Calculations on Ir3Co (C2/m, monoclinic) (120° spiral spin structure) with DFT (PBEsol) (remark: doubtful) yield a magnetic moment per atom of 0.00 μ_B/atom.
With DFT (r2SCAN), we obtain for CaRuFeGe2 (I-4m2, tetragonal) a magnetic moment per atom of 0.50 μ_B/atom.
Calculations on Ba7FeBi2O2 (I4/mmm, tetragonal) with TASK (remark: doubtful) yield a magnetic moment per atom of 0.49 μ_B/atom.
Calculations on VFe5Al2 (R-3m, rhombohedral) with BEEF-vdW (remark: doubtful) yield a magnetic moment per atom of 0.40 μ_B/atom.
With optPBE-vdW, we obtain for FeCuO3 (R-3, rhombohedral) a magnetic moment per atom of 0.00 μ_B/atom.
With PBEsol+SOC, we obtain for Fe5Al3 (Cmmm, orthorhombic) a magnetic moment per atom of 0.42 μ_B/atom.
With DFT (PBEsol), we obtain for La2Co4MgZn (Amm2) a magnetic moment per atom of 0.49 μ_B/atom.
With DFT (r2SCAN), we obtain for NiGeO3 (R32, rhombohedral) (R32 chemical order, 88% hetero-pairs) (remark: not the ground state) a magnetic moment per atom of 0.40 μ_B/atom.
With DFT (PBEsol), we obtain for HfMn2Ni9 (P4/mmm, tetragonal) (under uniaxial strain of -0.75% in the [100] direction) a magnetic moment per atom of 0.73 μ_B/atom.
With HISS, we obtain for LaErAg2Si2 (P-3m1) a magnetic moment per atom of 0.51 μ_B/atom.
Calculations on Ir3Co4Ag (Cm, monoclinic) with DFT (PBEsol) yield a magnetic moment per atom of 0.89 μ_B/atom.
Calculations on FePtPdCu (F-43m, cubic) with hybrid DFT (HSE06) yield a magnetic moment per atom of 1.03 μ_B/atom.
Calculations on Mn5Co6Si (Immm, orthorhombic) ((001) biaxial strain, ε_∥ = +4.5%, ε_⊥ = 0) with DFT (PBEsol) yield a magnetic moment per atom of 1.75 μ_B/atom.
Calculations on Sr2FeZnO6 (Fm-3m, cubic) with DFT (PBEsol) yield a magnetic moment per atom of 0.40 μ_B/atom.
With hybrid DFT (HSE06), we obtain for Na2TlFeO4 (P2/m, monoclinic) a magnetic moment per atom of 0.00 μ_B/atom.
Calculations on CrMnPt6 (P4/mmm) (+1% biaxial strain in the (110) plane) with r2SCAN-L yield a magnetic moment per atom of 0.91 μ_B/atom.
With optPBE-vdW, we obtain for BaNi4InO7 (F-43m, cubic) (↑↑↓↓ spin order) a magnetic moment per atom of 0.00 μ_B/atom.
Calculations on AgFeSnSe4 (Imma) (+2% biaxial strain in the (001) plane, other dimensions held) with HSEsol yield a magnetic moment per atom of 0.14 μ_B/atom.
Calculations on Fe3Sn (P6_3/mmc, hexagonal) ((10-10) biaxial strain, ε_∥ = +1%, ε_⊥ = 0) with TM yield a magnetic moment per atom of 1.73 μ_B/atom. As measured, unstrained Fe3Sn (P63/mmc) has a saturation moment per atom of 1.7 μB (single crystal, 2 K, SQUID magnetometry).
With hybrid DFT (HSE06), we obtain for MnFe2SiGe (Pm, monoclinic) a magnetic moment per atom of 1.73 μ_B/atom.
Calculations on SrSn2NiF8 (P2/m, monoclinic) with DFT (PBEsol) yield a magnetic moment per atom of 0.17 μ_B/atom.
Calculations on Ca2LaRuO6 (C2/m, monoclinic) with hybrid DFT (HSE06) yield a magnetic moment per atom of 0.30 μ_B/atom.
With DFT (PBEsol), we obtain for Ti3WAlCo (Amm2, orthorhombic) a magnetic moment per atom of 0.03 μ_B/atom.
Calculations on Co2Pt4AuCu (P4mm, tetragonal) (biaxially strained by +3% in the (110) plane) with DFT (r2SCAN) yield a magnetic moment per atom of 0.66 μ_B/atom.